Calculated properties

- GeBrF (No. 19): HSE06 calculated electronic band gap 4.29 eV
- SrHg6Te (Cmcm), wavelength: 633, thickness: 10: r2SCAN+rVV10 metric chroma (C*) 7, planar-surface αs 49 %, visible light transmittance of a film 10 nm thick 18 %, hyperbolic window width ΔE 0.55 eV, 633 nm reflectivity contrast between light polarizations 1 points
- HfAu (No. 129): r2SCAN line resistivity at 8 nm linewidth and 300 K (square cross-section, r2SCAN) 28.4 μΩ-cm
- BaTaNbO₆ (No. 26): r2SCAN, of the electrons alone, at long wavelengths n 2.165, n_max − n_min 0.222
- YZrSe₂ (No. 166), wavelength: 633, thickness: 10: PBEsol, from the optical spectrum conduction-electron plasma energy 5.77 eV
- Sr₂Sb (No. 139): rev-vdW-DF2 density ρ 4.48 g/cm³, decomposition energy ΔEd (compound minus competing phases) 18 meV per atom, Fermi-level density of states 0.32 per eV per atom
- Li₃Ge₄Cl₁₁ (No. 5): r2SCAN+D4 average volume per atom 24.9 Å³/atom
- olivine Lu₂ZnS₄: r2SCAN formation energy per atom -1.93 eV/atom
- Eu₃MgSi₂O₈ (No. 14): r2SCAN average volume per atom 12.7 Å³/atom
- L-SbOF (Pnma): HSE06, on the structure from r2SCAN HSE06 electronic dielectric constant 3.55
- calcium hexafluorosilicate (CaSiF₆) (No. 225): HSE06 calculated electronic band gap 9.72 eV
- CsZn₂AsTe (No. 107): r2SCAN average volume per atom 28.7 Å³/atom
- magnesium indium telluride (MgIn₂Te₄) (No. 121): rev-vdW-DF2 calculated electronic band gap 0.60 eV
- filled Re3B-type V₃PN: r2SCAN magnetic moment per atom 0.00 μ_B/atom
- CsAg₃S₂ (No. 12): r2SCAN+rVV10 calculated electronic band gap 0.72 eV
- alpha-lithium iodate: HSE06 calculated electronic band gap 5.10 eV [experimental value: band gap = 4.0 eV (298 K)]
- barium aluminum tantalate (Ba₂AlTaO₆) (No. 225), temperature: 300: r2SCAN κL along the highest-κ direction at 300 K (r2SCAN, BTE) 8.90 W/(m·K), κL (avg., isotopically pure, 300 K, r2SCAN-BTE) 8.94 W/(m·K), 4ph scattering rate Γ_4ph normalised by the total rate for heat-carrying modes at 300 K (BTE with r2SCAN force constants) 4 %, phonon mean-free-path at a normalised accumulated thermal conductivity of 0.5 at 300 K (Peierls–Boltzmann equation, r²SCAN) 54.6 nm, κL along a at 300 K (BTE, r2SCAN) 8.90 W/(m·K), component of the lattice thermal conductivity tensor along b at 300 K (DFT-r2SCAN, BTE) 8.90 W/(m·K)
- SbAs3Te6 (P3m1): r2SCAN conduction-band density of states effective mass 0.51 m_0, r2SCAN electron effective mass mn* (minimum over directions) 0.10 m_0, largest principal electron effective mass (r²SCAN) 0.17 m_0, energy of the next band above the CBM at the same k-point, relative to the CBM 0.43 eV, DOS effective mass md* for holes 0.83 m_0, mh* along the lightest direction 0.35 m_0
- KTaB4 (P6/mmm): r2SCAN formation energy per atom -0.35 eV/atom
- KVMo2O9 (Cm): r2SCAN density ρ 3.88 g/cm³, decomposition energy ΔEd (compound minus competing phases) 11 meV per atom, cohesive energy (E_coh) 5.51 eV/atom
- K₂HgSe₂ (No. 55): HSE06 calculated minimum vertical gap between the valence and conduction bands 2.60 eV
- Th₃InN (No. 221): the learned potential PET-MAD, at its own relaxed structure and not DFT's mean atomic volume of the MLFF-optimized structure 24.67 Å³/atom, MLFF-predicted E_form after MLFF relaxation -0.954 eV/atom, formation energy with respect to competing phases, with relaxations and energies from the same ML interatomic potential -10 meV per atom
- TaBeB (No. 187): phonons alone in PBEsol, at 300 K, with spin-orbit coupling intrinsic (phonon-limited) resistivity ρe-ph at T = 300 K with spin-orbit coupling (SOC) 11.36 μΩ-cm, electron mean free path λ at 300 K (with SOC) 78.0 nm
- PtGeS (No. 29): HSE06 magnetic moment per atom 0.00 μ_B/atom
- aluminum monosulfide (AlS) (No. 160): HSE06 calculated electronic band gap 2.21 eV
- Ba₃BeO₃Te (No. 194): r2SCAN formation energy per atom -2.67 eV/atom
- potassium diiodoaurate (KAuI₂) (No. 12): G₀W₀@r2SCAN (with r2SCAN's spin-orbit coupling added) calculated lowest direct energy gap at the G0W0 level including spin–orbit interaction 4.88 eV, calculated ΔEg (direct minus fundamental, SOC-corrected G0W0) 0.36 eV
- NaBa₂AgH₆ (No. 123): r2SCAN minimum directional electron effective mass 0.40 m_0, electron effective mass in the heaviest direction 0.63 m_0, conduction-band density of states effective mass 0.55 m_0, energy of the next band above the CBM at the same k-point, relative to the CBM 0.52 eV, closest approach in energy of the next band to the lowest conduction band in the vicinity of the CBM 0.05 eV, mh* along the lightest direction 0.23 m_0
- AgAsSe₂ (No. 166): HSE06 average volume per atom 21.5 Å³/atom [experimental value: volume = 22.54 Å³/atom (diffraction)]
- RbCuTe (P63/mmc): r2SCAN+rVV10 calculated minimum vertical gap between the valence and conduction bands 0.97 eV
- KCuZrSe₃ (No. 63): HSE06 magnetic moment per atom 0.00 μ_B/atom
- In2S3 (Cm): HSE06 calculated minimum vertical gap between the valence and conduction bands 1.89 eV, density ρ 3.48 g/cm³, decomposition energy ΔEd (compound minus competing phases) 19 meV per atom [experimental value: In2S3 (β, I41/amd): smallest direct gap = 2.03 eV (300 K, optical), density = 4.63 g/cm³ (300 K)]